We ran B3LYP on Sr6SnPbNF (space group F-43m) and found that its theoretical electronic band gap is 0.81 eV.

When CsMgAgSe$_{2}$ (space group Cmme, no. 67) is calculated with LAK, the theoretical electronic band gap is 2.81 eV.

We ran HSE06 on YSc$_{2}$In$_{3}$Te$_{6}$ (space group C2/m, no. 12) and found that its theoretical electronic band gap is 0.17 eV.

We ran PBEsol+SOC on Ca2CoO3 (space group Immm) and found that its theoretical electronic band gap is 0.00 eV.

We ran HSE06 on Ca$_{6}$SnS$_{8}$ (space group Fm$\bar{3}$m, no. 225) and found that its theoretical electronic band gap is 2.22 eV.

We ran HSE06+D3(BJ) on 4H-SnS$_{2}$ (+1.12% shear, axes [1$\bar{1}$00] and [0001]) and found that its theoretical electronic band gap is 2.17 eV. As measured, unstrained SnS2 (4-layer polytype, P63mc) has a band gap of 2.22 eV (optical absorption).

We ran rev-vdW-DF2 on YGaN2 (space group R3m) and found that its theoretical electronic band gap is 1.25 eV.

We ran DD-r2SCANH on HfGe5N8 (space group F-43m) and found that its theoretical electronic band gap is 3.27 eV.

We ran B1WC on CdAlPS (space group R3m, no. 160) and found that its theoretical electronic band gap is 2.74 eV.

When NaBa$_{2}$SbO (space group P4/mmm, no. 123) is calculated with HSE06, the theoretical electronic band gap is 0.39 eV.

We ran QSGW on ScPO$_{4}$ (space group Cmmm, no. 65) (at the lattice parameters of ScSbO$_{4}$) and found that its theoretical electronic band gap is 2.93 eV. As measured, unstrained ScPO4 (I41/amd) has an optical gap of 7.0 eV (single crystal, excitonic).

When Na2AlGaSe4 (space group I-42m) is calculated with HSE06, the theoretical electronic band gap is 3.03 eV.

We ran optPBE-vdW on V4Rh4Zn3In (space group I4mm) (remark: doubtful: it relaxed to a cell whose proportions differ from the given one's by over 8%) and found that its theoretical electronic band gap is 0.00 eV.

When Fr2MnI5Cl (space group I4mm) is calculated with HSE06 (remark: doubtful: the run may have ended in a false, metastable or unconverged electronic or spin state), the theoretical electronic band gap is 0.00 eV.

When BTe (space group R3m) is calculated with evGW@r2SCAN, the theoretical electronic band gap is 2.37 eV.

When Ta$_{3}$Pd (space group Pm$\bar{3}$n, no. 223) is calculated with HISS+SOC, the theoretical electronic band gap is 0.00 eV.